formula & symmetry & case & method & remark & result & expt. \\
\hline
Ge$_4$Si$_5$C$_3$ & #156 & at 6 GPa & r2SCAN+D3(BJ) & doubtful & density of states within about 0.4 eV of the Fermi level 0.128 states/eV per atom & - \\
2H-CrSe$_2$ & - & -2% biaxial strain in the (0001) plane & rev-vdW-DF2 & - & strain normal to the (0001) plane 1.087 % & - \\
AgCuAl$_2$ & #187 & -0.5% biaxial strain in the (0001) plane & PBEsol & - & lowest optical phonon at the zone centre (negative if imaginary) 73.05 cm⁻¹ & - \\
Co2ZnSn & P4/mmm & spins alternating (001) planes & PBEsol & - & volume 13.0 Å³ per atom & - \\
K$_2$V$_9$O$_{19}$ & #12 & - & PBE+U & - & formation energy -2.36 eV per atom & - \\
BAlNSb & #25 & at 3 GPa & LDA & - & volume 13.7 Å³ per atom & - \\
hexagonal Na$_3$Sb & - & - & rSCAN & - & volume 29.1 Å³ per atom & volume = 29.48 Å³/atom (diffraction) \\
Hf$_3$Zr$_2$S$_5$Te$_5$ & #156 & +1% biaxial strain in the (0001) plane & r2SCAN+D3(BJ) & - & calculated band gap 0.00 eV & - \\
La$_4$Mn$_3$FeSi$_4$ & #25 & +3% biaxial strain in the (001) plane, other dimensions held & PET-OMat-S (machine-learned potential) & - & energy relative to the unstrained cell 18.27 meV/atom; mean in-plane stress, positive in tension 4.269 GPa & - \\
Mg$_2$TiSiO$_6$ & #146 & -2.4% uniaxial strain along [11-20] & PBEsol & - & calculated smallest direct gap 3.504 eV & - \\
PdCo2GeSi2 & P4mm & at 4 GPa & PBEsol & - & net magnetic moment 0.07 μB per atom & - \\
CdSeMoO6 & - & sheet, +3% biaxial strain in its plane & rSCAN & - & calculated smallest direct gap 3.673 eV & - \\